Computed values

## Ag2Hg2NiF18 (P-3)
r2SCAN+rVV10 results
mean atomic volume: 13.0 Å^3/atom

## BaCu2O2 (I4_1/amd)
HSE06 results
mean atomic volume: 16.6 Å^3/atom
measured: volume = 16.48 Å³/atom (diffraction)